Calculated properties

Calculations on Ga3Al3P4As2 [No. 25] with DFT (PBEsol) yield a volume of 21.1 Å³ per atom. Calculations on MgTe [P42/mnm] (at 1 GPa) with DFT-LDA yield a volume of 32.9 Å³ per atom. Experiment gives MgTe (P63mc) at ambient pressure a volume of 33.00 Å³/atom (diffraction). Calculations on Y2SeSCl2 [No. 25] with r2SCAN+D3(BJ) yield a volume of 27.6 Å³ per atom. Calculations on Ti2TaAl3 [No. 65] with r2SCAN meta-GGA yield a volume of 16.2 Å³ per atom. With PET-MAD-S 1.6 (machine-learned potential), we obtain for Ca2PdIn [P4/mmm] a volume of 24.7 Å³ per atom. Calculations on Ag2Cu [No. 140] with EAM (force field) yield a volume of 16.0 Å³ per atom. Calculations on Cu2HgSiSeTe3 [No. 8] (-3.6% axial strain in the [100] direction) with PET-OMAD-S (machine-learned potential) yield a volume of 25.7 Å³ per atom. With r2SCAN meta-GGA, we obtain for SrBaAsCl [No. 160] a volume of 34.0 Å³ per atom. Calculations on CuPt-ordered InAlP2 [No. 160] (+1% axial strain in the [0001] direction) with DFT (PBEsol) yield a volume of 22.9 Å³ per atom. With HSEsol, we obtain for Zr2FePd [P4/mmm] (remark: doubtful) a volume of 17.6 Å³ per atom. With HSE06 hybrid DFT, we obtain for Li2GeSe3 [No. 44] a volume of 23.6 Å³ per atom. With BEEF-vdW, we obtain for TaNbC2 [No. 141] a volume of 11.3 Å³ per atom. With DFT (PBEsol), we obtain for Bi2O2Se [I4/mmm] (+3% biaxial strain in the (100) plane) a volume of 18.9 Å³ per atom. In experiments on unstrained Bi2O2Se (I4/mmm), the volume is 18.49 Å³/atom (diffraction). With r2SCAN meta-GGA, we obtain for PdSbAs [Pmn21] a volume of 21.3 Å³ per atom. Calculations on V3Re2WP6 [No. 162] with SevenNet-l3i5 (machine-learned potential) yield a volume of 13.4 Å³ per atom. With optB86b-vdW, we obtain for Ti3Ru3GeSi2 [P-62m] a volume of 14.6 Å³ per atom.